DFT results

Calculations on MnVO3F [Cc] with r²SCAN+U yield a formation energy of -2.44 eV/atom. With r²SCAN+D4, we obtain for zirconium phosphite (Zr(HPO3)2) [P-3m1] a volume of 12.6 Å³/atom. Experiment gives it a volume of 12.89 Å³/atom (diffraction). Calculations on ZnMn4O5 (zinc manganese oxide) [R3m] with r²SCAN+U yield a largest atomic moment of 3.99 μB, a magnetisation of 0.00 T and a lead of parallel spins over the best other order of -165 meV per magnetic atom. Calculations on TaIr3 intermetallic [P6_3/mmc] (no spin) with GGA-PBE yield a density of 20.84 g/cm³, a cohesive energy of 8.21 eV/atom and a states at Fermi level of 0.37 per eV per atom. Measurements on TaIr3 (Pm-3m) find a density of 20.6 g/cm³ (approximate). With r²SCAN, we obtain for SrGa2Se4 [I422] an electronic permittivity by r2SCAN of 5.89. With r²SCAN, we obtain for Cr2Be3Si (chromium beryllium silicide) [P6_3/mmc] a bulk modulus of 112 GPa. Calculations on F1 N1 O2 Si2 [Cc] with optB86b-vdW yield a formation energy of -2.43 eV/atom. Calculations on KMgH3 [Pm-3m] with HSE yield a calculated band gap of 3.56 eV. With r²SCAN, we obtain for YBO3 [R32] a density of 4.11 g/cm³, an energy above competing phases of 60 meV/atom and a cohesive energy of 7.08 eV/atom. With r²SCAN+rVV10, we obtain for Ta4WReTe2 (tantalum tungsten rhenium telluride) [P4mm] a volume of 19.6 Å³/atom. Calculations on CaY2Te4 (calcium yttrium telluride) [C2/m] with a learned potential, at 300 K with vibrations, on a structure that the potential relaxed and DFT didn't yield a volume at 300 K with vibrations by a learned potential of 34.23 Å³ per atom. Calculations on MnV2O5 (manganese vanadium oxide) [Cmcm] (double counting: following, kelvin: 600) with PBEsol+DMFT at 600 K, paramagnetic yield a paramagnet's gap by DMFT of 1.4 eV, a paramagnet's largest lasting local moment along one axis by DMFT of 4.8 μB and a largest instantaneous local moment along one axis by DMFT of 4.81 μB. With r²SCAN, we obtain for B2 Li2 O5 Zn1 [P1] a magnetic moment of 0.00 μB/atom. Calculations on KSnAs (potassium tin arsenide) [P6_3mc] with HSE yield a calculated band gap of 0.80 eV. In experiments on KSnAs (P63mc), the optical gap is 0.65 eV (from a Tauc plot for an indirect gap, at an unstated temperature, by diffuse reflectance). Calculations on arsenic (As) [P2/m] with r²SCAN yield a magnetic moment of 0.00 μB/atom. Calculations on CoRh9 intermetallic [C2/m] with r²SCAN yield a volume of 13.5 Å³/atom. With r²SCAN+U, we obtain for KFe2F6 (potassium iron fluoride) [P-31c] a volume of 15.8 Å³/atom. Calculations on kaolinite (Al2Si2O5(OH)4) with an optimally tuned hybrid yield a calculated band gap of 9.54 eV. Calculations on Ge1 H1 La1 Ru1 [P4/nmm] with r²SCAN yield a magnetic moment of 0.00 μB/atom. Calculations on Cu2Mn3Te4 (copper manganese telluride) [I-42m] with r²SCAN+rVV10 yield a formation energy of -0.26 eV/atom. With r²SCAN+rVV10, we obtain for Cs2Sr9Te9 (cesium strontium telluride) [I4/mmm] (no spin) a volume of 43.2 Å³/atom. Calculations on Li3V2O5 [P-1] with r²SCAN+U yield a largest atomic moment of 1.40 μB, a magnetisation of 0.00 T and a lead of parallel spins over the best other order of -20 meV per magnetic atom. With r²SCAN, we obtain for Cs2NbF6 (cesium niobium fluoride) [C2/m] a formation energy of -3.28 eV/atom. With HSE, we obtain for sodium zirconium chloride (Na2ZrCl6) [P321] a calculated least direct gap of 4.97 eV. Calculations on Li4CoCu7Si4 [P-43m] with r²SCAN yield a magnetic moment of 0.00 μB/atom. Calculations on iodine chloride (ICl) [P2_1/c] with r²SCAN+D4 yield a volume of 34.9 Å³/atom. Measurements on ICl (P21/c) find a volume of 35.72 Å³/atom (diffraction). Calculations on Cs3Au3As2 (cesium gold arsenide) [R-3m] with GGA-PBE yield a density of 6.67 g/cm³, an energy above competing phases of -129 meV/atom and a cohesive energy of 2.67 eV/atom. With DD-RSH-CAM with spin-orbit coupling, we obtain for Ba1 Ra1 S3 Se1 Si1 [Pnma] a calculated band gap of 4.52 eV. With DFT-LDA, we obtain for CaMnTc2O6 [R3] (compare: mixture) a volume in LDA of 10.75 Å³ per atom, a formation energy in LDA of -1.952 eV per atom and a largest moment on an atom in LDA of 3.73 μB. With r²SCAN+rVV10, we obtain for PaPbSb (protactinium lead antimonide) [P4/nmm] a volume of 27.8 Å³/atom. With GGA-PBEsol, we obtain for Li2AgAuS2 [C2/c] a calculated least direct gap of 1.23 eV. With GGA-PBE, we obtain for CuAlI4 (copper aluminum iodide) [P-42c] a formation energy of -0.52 eV/atom.